r2SCAN meta-GGA run on Ca₃WInAs₅ [Pm] finished: V/N = 25 A^3/atom
DD-r2SCANH run on AlPO4 [I-43m] finished: minimum direct energy gap less the fundamental gap with the dielectric-dependent hybrid DD-r²SCANH = 0.00 eV
r2SCAN meta-GGA run on TiCr2Ir3 [P4/mmm] finished: net spin moment = 0.0 μB per atom
r2SCAN+rVV10 run on In₂Sn₂S₅ [C2/m] finished: enthalpy of formation = -0.6 eV per atom
r2SCAN meta-GGA run on Zr3C [Pnma] finished: V/N = 19 A^3/atom
r2SCAN meta-GGA run on CaMg(BO₃)F [Pnma] finished: enthalpy of formation = -3.2 eV per atom
r2SCAN meta-GGA run on MnRu [P6̄m2] finished: bulk elastic modulus = 177 GPa
r2SCAN+rVV10 run on K₂CaCdSb₂ [Pmc2₁] finished: density ρ = 4.19 g/cc, decomposition energy ΔEd (compound minus competing phases) = 36 meV atom⁻¹, cohesive energy (E_coh) = 2.58 eV per atom
r2SCAN meta-GGA run on marcasite iron ditelluride(101) surface, spin polarization neglected finished: VBM depth below vacuum = 4.7 eV
r2SCAN+U run on FeOsO₄ [Pnc2] finished: net spin moment = 0.0 μB per atom
r2SCAN meta-GGA run on CrAsS [Pmn2₁] finished: density ρ = 4.92 g/cc, cohesive energy (E_coh) = 3.69 eV per atom
r2SCAN+D4 run on alpha-diarsenic triselenide finished: density ρ = 4.83 g/cc, decomposition energy ΔEd (compound minus competing phases) = -32 meV atom⁻¹ [experiment: density 4.85 g/cm³ (monoclinic, single crystal, 293 K)]
r2SCAN+U run on Cu3Ti2Ru2O12 [Pn-3] finished: maximum magnetic moment on an individual atom = 1.42 Bohr magnetons, μ0M = 0.18 T
r2SCAN meta-GGA run on KV2NSe2 [P4/mmm] finished: net spin moment = 0.0 μB per atom
r2SCAN meta-GGA run on La₂Pd₃Ge [R3̄m] finished: modulus of rigidity = 26 GPa, tensile modulus = 72 GPa
r2SCAN meta-GGA run on CrAu₇Bi [C2/m] finished: V/N = 19 A^3/atom
r2SCAN+U+rVV10 run on MnFe3In4O12 [Pmmn] finished: V/N = 12 A^3/atom
r2SCAN meta-GGA run on Cu₃GaO₆ [Pc] finished: net spin moment = 0.0 μB per atom
r2SCAN meta-GGA run on La₂WO₅ [P2/m] finished: enthalpy of formation = -3.2 eV per atom
r2SCAN+rVV10 run on Ag2TeO2 [P21/c] finished: V/N = 16 A^3/atom
r2SCAN+U run on Y₃Fe₅O₁₂ garnet finished: V/N = 12 A^3/atom [experiment: volume 11.85 Å³/atom (diffraction)]
r2SCAN meta-GGA run on MnSi (manganese silicide) [P2₁/c] (remark: the magnetic order is undecided) finished: net spin moment = 1.0 μB per atom [experiment: MnSi (cubic B20, P213): saturation moment per atom 0.2 μB (single crystal, SQUID magnetometry)]
PBEsol+DMFT at 600 K with a fixed double counting run on Co₂TiIn [Pmma] finished: minimum of the magnetic-ion character at the VBM and at the CBM (DMFT, 0 if gapless or if the gap is set by a wide band) = 0.00 %
r2SCAN meta-GGA run on CsPO₃ (caesium metaphosphate) [P2₁/c] finished: V/N = 19 A^3/atom
r2SCAN+rVV10 run on LaGeNbSe₅ [P2₁] finished: calculated smallest valence-to-conduction band separation at the same k-point = 0.10 eV
the learned potential PET-MAD, at its own relaxed structure and not DFT's run on RbInGeCl6 [P-1] finished: MLIP-relaxed volume = 32.23 A^3/atom, E_f (MLIP energies, MLIP-relaxed geometries) = -1.430 eV per atom, ML-potential decomposition energy (negative if stable, all structures relaxed with the same potential) = 33 meV atom⁻¹
r2SCAN meta-GGA run on AcFe₄Al₈ [I4/mmm] finished: net spin moment = 0.0 μB per atom
r2SCAN meta-GGA run on WMo3N8 [P-6m2] finished: net spin moment = 0.0 μB per atom
r2SCAN meta-GGA run on Sr₂LaSbO₆ [P2₁/c] finished: net spin moment = 0.0 μB per atom
r2SCAN+rVV10 run on MgGaAlSnAs₄ [Pc] finished: modulus of rigidity = 33 GPa, tensile modulus = 84 GPa
r2SCAN meta-GGA run on Cs₂NiAs₂(350) surface [Cmcm], spin polarization neglected (remark: perhaps lowered by a distortion) finished: surface formation energy = 0.3 J/m^2
r2SCAN meta-GGA run on HfN₂ (hafnium dinitride) [I4/mcm], (111) slab finished: surface formation energy = 1.7 J/m^2